Simulation summary

We ran vdW-DF2 on rhombohedral Hf2V3Rh [R-3m, No. 166] (-1% biaxial strain in the (0001) plane) and found that its average DOS within approximately ±0.2 eV of the Fermi level is 0.793 states/eV per atom.

When Cs2ZnI4 [P21/m] (on the lattice of Cs2CdI4) is calculated with DFT-HSE06, the theoretical minimum direct band gap is 4.307 eV.

We ran DFT-r2SCAN on rhombohedral Ti3IrNi3Si5 [R3m, No. 160] (+2% biaxial strain in the (0001) plane) and found that its lattice constant a is 3.972 angstrom, its c-axis lattice parameter is 39.65 angstrom, its ρ is 5.997 g/cc, its average nearest-neighbor distance ⟨dNN⟩ is 2.390 angstrom, its shortest center-to-vertex distance in the Si coordination polyhedron is 2.336 angstrom and its longest Si bond length in the first coordination shell is 2.970 angstrom.

When NpOs2Si2 [I4/mmm] is calculated with DFT-r2SCAN, the average DOS within approximately ±0.2 eV of the Fermi level is 0.542 states/eV per atom, the spin polarization P close to the Fermi level is 14.28 % and the maximum local spin moment is 3.571 μB.

When cubic TaMn4Au [F-43m, No. 216] is calculated with DFT-PBEsol, the average volume per atom is 12.5 A^3/atom.

We ran Stillinger-Weber (force field) on monoclinic Zn4TeSSe2 [Pm, No. 6] (Pm order with 46% unlike pairs) and found that its energy difference ΔE with respect to the Pm arrangement having 62% dissimilar-atom pairs is -5.671 meV atom⁻¹.

When Pb2OPo [P4/nmm] is calculated with BEEF-vdW, the lowest q = 0 optical phonon frequency ν_opt (minus sign if imaginary) is -79.00 cm-1.

When tetragonal CeSF [P4/nmm, No. 129] is calculated with OFR2, the spin polarization P close to the Fermi level is 96.78 % and the maximum local spin moment is 0.887 μB.

When orthorhombic YSc3InN5 [Imm2, No. 44] is calculated with DFT-PBEsol, the formation enthalpy is -1.56 eV per atom.

When trigonal RbIrSbO6 [P312, No. 149] is calculated with MACE-MPA-0 (machine-learned potential), the average volume per atom is 18.2 A^3/atom.

We ran SOGGA on orthorhombic MnFe3PtNi [Pmm2, No. 25] (at 5 GPa) (remark: doubtful) and found that its average DOS within approximately ±0.2 eV of the Fermi level is 0.945 states/eV per atom, its spin polarization P close to the Fermi level is -13.33 % and its maximum local spin moment is 2.560 μB.

When orthorhombic Sc2MnCuPb4 [Amm2, No. 38] is calculated with SevenNet-l3i5 (machine-learned potential), the lowest q = 0 optical phonon frequency ν_opt (minus sign if imaginary) is 38.67 cm-1.

When PtN2 [Pa-3] (-1% biaxial strain in the (111) plane) is calculated with DFT-PBEsol, the directionally averaged hole effective mass (harmonic mean) is 0.276 m_e, the E(ε) − E(0) is 3.168 meV atom⁻¹ and the mean in-plane normal stress in the tension-positive convention is -5.573 GPa.

We ran DFT-PBEsol on monoclinic RbAuCl4 [P21/c, No. 14] and found that its electron effective mass m* is 1.04 m_e.

We ran DFT-HSE06 on orthorhombic Tl4F3Br [Pmmm, No. 47] and found that its theoretical minimum direct band gap is 2.608 eV and its directionally averaged hole effective mass (harmonic mean) is 0.393 m_e.

We ran rev-vdW-DF2 on orthorhombic SnS [Imm2, No. 44] (+1% uniaxial strain along [001]) and found that its average volume per atom is 24.7 A^3/atom. When unstrained SnS (Pnma) is measured, the volume is 24.19 Å³/atom (diffraction).

When orthorhombic MoRu2Al6 [Fmmm, No. 69] (+1% biaxial strain in the (001) plane, other dimensions held) is calculated with SevenNet-l3i5 (machine-learned potential), the E(ε) − E(0) is 3.037 meV atom⁻¹ and the mean in-plane normal stress in the tension-positive convention is 3.315 GPa.

When Ta4MoIr3 [I4/mmm] (on the lattice of Zr4MoIr3) is calculated with DFT-PBEsol (remark: doubtful: a control may not isolate what it is meant to, or may not be quite as described), the average DOS within approximately ±0.2 eV of the Fermi level is 1.187 states/eV per atom.

When Ba2SrTi3O9 [Cm] is calculated with DFT-PBEsol, the average volume per atom is 12.4 A^3/atom.

When tetragonal Ta7VAu4 [I4mm, No. 107] is calculated with DFT-r2SCAN, the ρ is 16.81 g/cc, the average nearest-neighbor distance ⟨dNN⟩ is 2.804 angstrom, the lattice constant a is 4.714 angstrom, the c-axis lattice parameter is 18.72 angstrom and the mean distance between the vanadium site and the 14 closest atoms is 3.008 angstrom.

When monoclinic Pb2S3 [P21/c, No. 14] (at 2 GPa) is calculated with DFT-HSE06, the theoretical band gap Eg is 1.82 eV.

When trigonal LaGaWO6 [P312, No. 149] is calculated with GAM, the theoretical band gap Eg is 2.72 eV.

We ran BLYP on Ga3Sn2 [R-3m] and found that its theoretical band gap Eg is 0.00 eV.

When Ru2IrCo3Ni2 [Pmmm] (-1.5% biaxial strain in the (001) plane) is calculated with PET-OMat-S (machine-learned potential), the E(ε) − E(0) is 5.770 meV atom⁻¹ and the mean in-plane normal stress in the tension-positive convention is -5.216 GPa.

We ran r2SCAN+rVV10 on monoclinic TiMnTe4 [C2/m, No. 12] (at 6 GPa) and found that its longest Ti bond length in the first coordination shell is 2.709 angstrom and its relative volume variation is -11.94 %.

We ran PBEsol+DMFT on orthorhombic FePdPtAu5 [Pmm2, No. 25] (remark: not the ground state) and found that its largest long-lived d-shell local moment in the paramagnetic state is 2.812 μB and its max. d-shell μ_inst is 2.890 μB.

We ran PBEsol+DMFT on hexagonal V2GaC [P63/mmc, No. 194] (+2% biaxial strain in the (0001) plane) and found that its largest long-lived d-shell local moment in the paramagnetic state is 0.138 μB, its max. d-shell μ_inst is 1.800 μB and its m*/m_band is 1.212.

We ran LAK on Al3P2As [C2/c] and found that its theoretical band gap Eg is 0.00 eV.

We ran revTPSS on orthorhombic Fe3Ni [Immm, No. 71] (on the lattice of Fe3Pt) and found that its theoretical band gap Eg is 0.00 eV.

When triclinic Cu2HgGeS4 [P1, No. 1] is calculated with DFT-PBEsol, the average DOS within approximately ±0.4 eV of the Fermi level is 0.246 states/eV per atom and the ΔE vs. I-42m order is 79.41 meV atom⁻¹.

When tetragonal MgCdCo2Ni2In2 [P-4m2, No. 115] (at 4 GPa) is calculated with DFT-PBEsol, the average DOS within approximately ±0.2 eV of the Fermi level is 0.638 states/eV per atom, the spin polarization P close to the Fermi level is 8.77 %, the maximum local spin moment is 0.358 μB, the magnetocrystalline anisotropy energy (positive for an easy axis) is -0.006 meV atom⁻¹, the MAE density (easy axis if positive) is -0.070 MJ/m³ and the orbital moment of the most magnetic element is 0.033 μB.

We ran HSE06+D3 on C4H4O2 [P-1] (at 2 GPa) and found that its lowest q = 0 optical phonon frequency ν_opt (minus sign if imaginary) is 83.25 cm-1.